LDA (VWN) run on AlCd2Ca3 (P4/mmm) finished: N(E) within ~0.4 eV of EF = 0.603 states/eV per atom
DFT-PBEsol run on ZnAl5V2 (Cmmm) finished: N(E) within ~0.4 eV of EF = 0.469 states/eV per atom, Hill shear modulus = 99.01 GPa, Young's modulus (Voigt–Reuss–Hill average) = 236.1 GPa, highest zone-center phonon frequency of the computed cell = 425.0 cm⁻¹, Hill-averaged Poisson ratio = 0.192, vL (polycrystal) = 7.704 km/s
HSE06+D3(BJ) run on WNb2ZrS8 (P3m1) (remark: doubtful: the cells may be in different spin or electronic states, so their differences needn't come from the stated change) finished: N(E) within ~0.4 eV of EF = 0.328 states/eV per atom
HSE06+D3(BJ) run on HfNbSe4 (P2/m) finished: N(E) within ~0.4 eV of EF = 0.333 states/eV per atom
DFT-PBEsol run on Sr2IrPtGe6 (Amm2) finished: N(E) within ~0.4 eV of EF = 0.314 states/eV per atom, Hill shear modulus = 45.04 GPa, Young's modulus (Voigt–Reuss–Hill average) = 116.4 GPa, highest zone-center phonon frequency of the computed cell = 254.1 cm⁻¹, SrIrGe3–SrPtGe3 mixing energy (I4mm endmembers as reference) = -5.621 meV per atom, Hill-averaged Poisson ratio = 0.292
hybrid DFT (HSE06) run on AgCuLa4Mg6 (Fmm2) finished: N(E) within ~0.4 eV of EF = 0.678 states/eV per atom
DFT-PBEsol run on Gd3GaO (P-4m2), on the lattice of Gd3AlO (remark: doubtful) finished: N(E) within ~0.4 eV of EF = 1.264 states/eV per atom
DFT-PBEsol run on antiperovskite ZnMn3N (Pm-3m) (remark: doubtful: two programs disagree under PBEsol) finished: N(E) within ~0.4 eV of EF = 0.913 states/eV per atom, maximum local spin moment = 1.172 μ_B [experiment: ordered moment = 0.617 μB (cubic, for Mn, 4.2 K, Mn I site)]
TM run on CuAu-I-type MnPt, (110) in-plane biaxial strain of +2.25% finished: N(E) within ~0.4 eV of EF = 0.474 states/eV per atom, maximum local spin moment = 3.792 μ_B [experiment: unstrained MnPt (P4/mmm): ordered moment = 4.3 μB (powder, for Mn, 295 K, neutron diffraction)]
PBEsol+SOC run on copper monoxide (Pca2_1), constrained to the SnO lattice finished: N(E) within ~0.4 eV of EF = 0.781 states/eV per atom, maximum local spin moment = 0.344 μ_B, max. abs. orbital moment on a single atom = 0.023 μ_B [experiment: unstrained CuO (C2/c): ordered moment = 0.68 μB (for Cu, roughly, at a low temperature)]
DFT-PBEsol run on CaNi4O8 (R-3m), -1.5% uniaxial strain along [0001], other dimensions held finished: N(E) within ~0.4 eV of EF = 0.621 states/eV per atom, spin polarization near the Fermi level = 33.91 %, maximum local spin moment = 1.205 μ_B, strain energy = 1.014 meV per atom, uniaxial tensile stress (negative in compression) = -1.811 GPa
BEEF-vdW run on Sc4As3S (Cmmm) finished: N(E) within ~0.4 eV of EF = 0.288 states/eV per atom
hybrid DFT (HSE06) run on Sc5Nb2O12 (C2/m), -1.5% biaxial strain in the (100) plane, other dimensions held finished: N(E) within ~0.4 eV of EF = 0.045 states/eV per atom, strain energy = 6.570 meV per atom, half-trace of the in-plane stress tensor (compression negative) = -6.391 GPa
TM run on Sn2Si3 (Cm) finished: N(E) within ~0.4 eV of EF = 0.093 states/eV per atom
AM05 run on ZrTa2PdZn2 (I4mm) finished: N(E) within ~0.4 eV of EF = 0.851 states/eV per atom
DFT (r2SCAN) run on Co9TiTa2 (P-3m1), +3% (0001) biaxial strain, out-of-plane dimension fixed finished: N(E) within ~0.4 eV of EF = 1.001 states/eV per atom, strain energy = 38.17 meV per atom, half-trace of the in-plane stress tensor (compression negative) = 16.37 GPa